Simulation summary

Q: What does optB88-vdW give for C in R-3 (at p = 2.5 GPa)?
A: The calculated bandgap is 3.80 eV.
In experiments on C (diamond, Fd-3m) at ambient pressure, the band gap is 5.5 eV (bulk).

Task: estimate the PBE+D3(BJ) result for Li2CdSiS4 in I-4.
Answer: calculated bandgap 3.34 eV
When Li2CdSiS4 (Pmn21) is measured, the band gap is 3.76 eV.

Q: What does GGA-PBEsol give for PrOBr in P4/nmm?
A: The calculated bandgap is 0.00 eV.

Q: What does WC give for RbKS3 in Cmc21 ([001] axis strained uniaxially by +1.5%)?
A: The calculated bandgap is 1.26 eV.